Calculated properties

Calculations on LuAsSe2Te2 in P-6m2 with PBE+D3(BJ) yield an electronic DOS in a window of about ±0.2 eV centered on the Fermi energy of 0.743 states/eV per atom.
Calculations on Pd3AuSn2 in P-3m1 (-1% axial strain in the [1-100] direction) with PBE yield an electronic DOS in a window of about ±0.2 eV centered on the Fermi energy of 0.342 states/eV per atom.
Calculations on HInO2 in Pmn21 (external pressure of 10 GPa) with PBE yield a lattice constant a of 3.266 Å, a lattice parameter b of 4.511 Å, a length of lattice vector c of 5.258 Å, a mass per unit volume of 6.336 g/cm3, a mean nearest-neighbor separation of 1.420 Å and an average distance from the In site to its 6 nearest neighbors of 2.173 Å. In the lab, HInO2 (Pmn21) shows a = 3.27, b = 4.56, c = 5.26 Å (diffraction, on the paper's own axes). In the lab, HInO2 (Pmn21) at ambient pressure shows a density of 6.25 g/cm³ (X-ray density).
With PBE, we obtain for niobium tetratelluride in P4/mcc (remark: doubtful: it includes the strain energy of another functional's geometry) an enthalpy of formation of -0.30 eV atom⁻¹.
Calculations on molybdenum mononitride in P63/mmc with PBE yield an electronic DOS in a window of about ±0.2 eV centered on the Fermi energy of 0.383 states/eV per atom.
Calculations on ordered GaTe0.25Se0.25S0.5 in P3m1 (+1% axial strain in the [1-100] direction) with PBE+D3(BJ) yield a cell volume per atom of 24.4 Å^3/atom.
Calculations on Sr2TiVO6 in P4/mmm (under biaxial strain of +1.6% in the (100) plane, other dimensions fixed) with PBE yield a net magnetization of 0.10 μB/atom.
With PBE, we obtain for HfSi2O6 in C2 (on the lattice of TiSi2O6) a calculated band gap of 5.18 eV.
Calculations on PtNiSi2 in Pmn21 (+1% axial strain in the [010] direction) with PBEsol yield a lattice constant a of 3.456 Å, a lattice parameter b of 5.413 Å, a length of lattice vector c of 5.768 Å, a mass per unit volume of 9.540 g/cm3, a mean nearest-neighbor separation of 2.346 Å and a shortest center-to-vertex distance in the Pt coordination polyhedron of 2.347 Å.
Calculations on ordered Sn0.125Si0.875 in R3 (external pressure of 4.5 GPa) with GFN1-xTB (tight binding) yield a calculated band gap of 0.00 eV.
Calculations on Fe2Ni in Cmme with r2SCAN yield an electronic DOS in a window of about ±0.2 eV centered on the Fermi energy of 0.797 states/eV per atom, a spin polarization P close to the Fermi level of -67.02 % and a maximum spin magnetic moment on a single atom of 2.802 μB.
Calculations on TiTaAl4 in Imma with SevenNet-0 (machine-learned potential) (remark: without LO-TO splitting) yield a highest-frequency Γ mode without LO–TO splitting of 290 1/cm.
With HSE03, we obtain for normal spinel Mg2SnO4 in Fd-3m a calculated band gap of 3.44 eV.
Calculations on alpha-dilithium oxide (+2.4% (110) biaxial strain) with PBEsol yield a cell volume per atom of 8.3 Å^3/atom. In the lab, unstrained Li2O (Fm-3m) shows a volume of 8.26 Å³/atom (diffraction).
Calculations on calcite-type gallium orthoborate with PBEsol (remark: without LO-TO splitting) yield a highest-frequency Γ mode without LO–TO splitting of 1232 1/cm.
Calculations on In2PAs in P-4m2 (+3% biaxial strain in the (001) plane) with LAK yield a min. optical phonon freq. at Γ (imag. as negative) of 34.47 1/cm.